* MgZn₂O₃ in No. 156, +2.4% isotropic strain within the (0001) plane: DFT-LDA computed band gap 1.20 eV; vs measured: MgZn2O3 (alloy, P63mc): band gap 3.99 eV (film, optical transmission)
* Ga₄NP₃ in No. 115, applied [100]–[001] shear of +2.25%: DFT (PBE) ⟨d_NN⟩ 2.249 Å, minimum first-shell distance around P 2.332 Å, d_max from P to its first coordination shell 2.360 Å
* Fe₂Co₂N in No. 123, -0.8% isotropic strain within the (001) plane: DFT (PBE) a-axis length 3.756 Å, c-axis lattice parameter 3.703 Å, crystallographic density D_x 7.741 g/cc, ⟨d_NN⟩ 2.019 Å, minimum first-shell distance around N 1.852 Å, d_max from N to its first coordination shell 1.878 Å
* coloradoite (HgTe): WC compression modulus 42 GPa; vs measured: bulk modulus 43 GPa (zincblende)
* HfSSe in P3m1: PBE+D3(BJ) G_Hill 27.55 GPa, Hill Young's modulus E_H 66.71 GPa, elastic stiffness c11 133.3 GPa, elastic stiffness c12 25.66 GPa, elastic stiffness c13 8.72 GPa
* 8H-ZnS, +1.6% isotropic strain within the (0001) plane: PET-OMAD-S (machine-learned potential) strain energy E_s 4.656 meV/atom, mean in-plane stress σ_∥ (positive = tensile) 2.383 GPa
* NiBF₅ in No. 85: PBE+U net magnetization 0.00 Bohr magnetons per atom
* SrHfO₃ in No. 127: MACE-MPA-0 (machine-learned potential) volume 14.0 Å³ per atom
* Pt₃PdGeSi₃ in No. 6: PW91 (remark: doubtful: it includes the strain energy of another functional's geometry) E_f -0.56 eV atom⁻¹
* CoTe2 in P63/mmc: rev-vdW-DF2 E_f -0.07 eV atom⁻¹; vs measured: CoTe2 (Pnnm): formation enthalpy -19.5 kcal/mol, or -0.282 eV/atom (measured at 603-723 K, corrected to 298 K with estimated heat capacity change, emf cell)
* SnC₅Si₂ in No. 156: PW91 volume 11.1 Å³ per atom
* Ge₄SSeTe₂ in No. 25: DFT (PBE) volume 25.2 Å³ per atom